Within PET-OMat-S (machine-learned potential), Al₂AsSb [P-4m2, No. 115] (-1% biaxial strain in the (001) plane) is found to have a volume of 26 Å³/atom.

TiSiC₂ [R3m, No. 160] (-1% uniaxial strain along [1-100]) was studied in GGA-PBEsol, where its mean transverse strain equals 0.243 %.

Within GGA-PBEsol, Al₂BAs₃ [I-4m2, No. 119] (-1% biaxial strain in the (110) plane) (remark: without LO-TO splitting) is found to have a highest zone-center phonon of 586 cm-1.

Within PET-OMAD-S (machine-learned potential), CsCl-type ruthenium monosilicide [Pm-3m, No. 221] (+1.5% uniaxial strain along [110]) is found to have an energy relative to the unstrained cell of 2.253 meV/atom and a uniaxial stress, positive in tension of 3.891 GPa.

ZrO2 [P42/nmc] (+3% biaxial strain in the (001) plane) was studied in rigid-ion Morse (force field) (remark: doubtful), where its energy relative to the unstrained cell equals 43.24 meV/atom and its mean in-plane stress, positive in tension equals 19.85 GPa.

barium [Fm-3m, No. 225] was studied in GGA-PBEsol, where its density of states within about 0.2 eV of the Fermi level equals 1.650 states/eV per atom, its mean Fermi velocity equals 3.168 10⁵ m/s, its shear modulus (Hill average) equals 4.76 GPa, its Young's modulus (Hill average) equals 12.02 GPa, its elastic constant C11 equals 10.00 GPa and its elastic constant C12 equals 7.58 GPa. As measured, Ba (bcc, Im-3m) has a shear modulus of 4.9 GPa and a Young's modulus of 12.4 GPa.

Zn₂HgTe₃ [I-4m2, No. 119] was studied in Stillinger-Weber (force field), where its bulk modulus equals 48 GPa.

Mo₃RuN₄ [P-6m2, No. 187] was studied in MACE-MPA-0 (machine-learned potential), where its volume equals 10 Å³/atom.

SrGaSiH [P3m1] was studied in r²SCAN, where its volume equals 19 Å³/atom. Experiment gives it a volume of 19.00 Å³/atom (diffraction).

titanium orthosilicate [F-43m, No. 216] was studied in LAK, where its lowest optical phonon at the zone centre (negative if imaginary) equals -29.52 cm⁻¹.

Within PBE+D3(BJ), cubic sodium sulfide is found to have an electron effective mass of 0.29 m_e.

CuScS₂ [P3m1, No. 156] was studied in GGA-PBEsol, where its lowest optical phonon at the zone centre (negative if imaginary) equals 107.3 cm⁻¹, its mean lattice thermal conductivity at 300 K equals 5.324 W/(m K), its lattice thermal conductivity across the c axis at 300 K equals 5.865 W/(m K), its lattice thermal conductivity along the c axis at 300 K equals 4.243 W/(m K) and its mean lattice thermal conductivity at 300 K with a single isotope of each element equals 5.348 W/(m K).